Computed values

MACE-MPA-0 (machine-learned potential) predicts that Sc2Hf3C4N (space group R3m) has an elastic constant C44 of 141.5 GPa.
SevenNet-l3i5 (machine-learned potential) gives Ga5P4As (space group R3m) (+1.6% uniaxial strain parallel to [1-100]) an energy relative to the unstrained cell of 1.688 meV/atom and a uniaxial stress, positive in tension of 1.592 GPa.
GGA-PBEsol gives Ga5PAs4 (space group Cm) a mean electron mass of 0.04 electron masses.
HSE predicts that A-type La2O3 has a computed band gap of 5.32 eV. In the lab, it shows a band gap of 5.5 eV (optical edge).